Calculated properties

KNi2Se2 (space group I4/mmm) (+0.8% biaxial strain in the (001) plane) was studied in PBE, where its average volume per atom equals 20.7 Å^3/atom. In the lab, unstrained KNi2Se2 (I4/mmm) shows a volume of 20.49 Å³/atom (300 K, diffraction). TaW3GeSi7 (space group Cm) (+1.5% uniaxial strain along [010]) was studied in PET-OMAD-S (machine-learned potential), where its average volume per atom equals 13.9 Å^3/atom. Within PBEsol, Cu5Ta3 (space group P-6m2) is found to have an average volume per atom of 14.4 Å^3/atom. Within PBEsol, ordered Hf0.5Ti0.5O2 (space group Pc) is found to have an average volume per atom of 10.7 Å^3/atom. Within MEAM (force field), Mn2FeCo (space group Pmm2) is found to have an average volume per atom of 11.8 Å^3/atom. ordered Sn0.5Ge0.5 (space group Pmm2) was studied in GFN1-xTB (tight binding), where its average volume per atom equals 28.3 Å^3/atom. Within PBEsol, LuPb2AsO6 (space group P4/mmm) is found to have an average volume per atom of 13.4 Å^3/atom. Al2O3 (space group R3m) (+1.6% uniaxial strain along [0001]) was studied in rigid-ion Morse (force field), where its average volume per atom equals 8.9 Å^3/atom. In experiments on unstrained Al2O3 (R-3c), the volume is 8.50 Å³/atom (diffraction). Within PET-OMAD-S (machine-learned potential), Cu2HgBr4 (space group I-42m) is found to have an average volume per atom of 26.5 Å^3/atom. Within PBE, FeBSe3 (space group R-3c) (remark: doubtful) is found to have an average volume per atom of 16.8 Å^3/atom. Within PBE+U, EuNi9In2 (space group P4/mbm) is found to have an average volume per atom of 14.0 Å^3/atom. RuNiCuAl3 (space group P3m1) was studied in MACE-MPA-0 (machine-learned potential), where its average volume per atom equals 12.9 Å^3/atom. MnCoAs (space group P4/nmm) (-1% biaxial strain in the (001) plane) was studied in MACE-MPA-0 (machine-learned potential), where its average volume per atom equals 13.5 Å^3/atom. Within GFN1-xTB (tight binding), Pb6SeTe5 (space group C2/m) (-1.2% biaxial strain in the (100) plane) is found to have an average volume per atom of 29.1 Å^3/atom. Within PBEsol, TlGaTi2S6 (space group Pmm2) (+1.6% biaxial strain in the (001) plane) (remark: doubtful) is found to have an average volume per atom of 22.7 Å^3/atom. Ni2ZnGe (space group Fm-3m) was studied in MACE-MPA-0 (machine-learned potential), where its average volume per atom equals 12.4 Å^3/atom. alpha-Ga2O3 (space group R-3c) (+0.5% biaxial strain in the (0001) plane) was studied in GFN1-xTB (tight binding), where its average volume per atom equals 10.5 Å^3/atom. In the lab, unstrained Ga2O3 (C2/m) shows a volume of 10.44 Å³/atom (273 K, diffraction). Within r²SCAN, rock salt SnAs (space group Fm-3m) (at 1 GPa) is found to have an average volume per atom of 23.4 Å^3/atom. L12 NiAu3 (space group Pm-3m) was studied in EAM (force field), where its average volume per atom equals 15.6 Å^3/atom. Sn2GeSiO8 (space group Cmm2) (-1.5% biaxial strain in the (010) plane) was studied in rigid-ion Morse (force field), where its average volume per atom equals 10.1 Å^3/atom. Within rev-vdW-DF2, ordered SnS0.25Te1.75 (space group P3m1) is found to have an average volume per atom of 30.8 Å^3/atom. Within PBE+U, SrCa2Cr2O7 (space group Cmcm) is found to have an average volume per atom of 12.0 Å^3/atom. Within LDA, tetragonal perovskite BaTiO3 is found to have an average volume per atom of 12.4 Å^3/atom. When it is measured, the volume is 12.85 Å³/atom (diffraction). Within PBE, RuCoNi2Si8 (space group P2/m) (-1.5% biaxial strain in the (001) plane) is found to have an average volume per atom of 13.5 Å^3/atom. Within PET-MAD-S 1.6 (machine-learned potential), Au (space group Fm-3m) is found to have an average volume per atom of 17.8 Å^3/atom. Measurements on it find a volume of 16.88 Å³/atom (293 K, diffraction). Within SevenNet-0 (machine-learned potential), La3Si2N3O4 (space group I-4m2) is found to have an average volume per atom of 12.0 Å^3/atom. BaSrHf2O6 (space group P4/mmm) was studied in LDA, where its average volume per atom equals 13.7 Å^3/atom. Within PBE, Ru2CoPdSi8 (space group R-3m) is found to have an average volume per atom of 14.8 Å^3/atom. ScPb2TaO6 (space group Pmm2) was studied in PBE, where its average volume per atom equals 14.2 Å^3/atom. Within PBE, ZrTiVN3 (space group P-3m1) (P-3m1 order with 33% unlike pairs) is found to have an average volume per atom of 10.1 Å^3/atom. Co4VZrSi4 (space group C2/m) was studied in PBEsol, where its average volume per atom equals 12.7 Å^3/atom. Within LDA, In2BiF (space group P4/nmm) (-0.8% biaxial strain in the (001) plane) is found to have an average volume per atom of 24.3 Å^3/atom.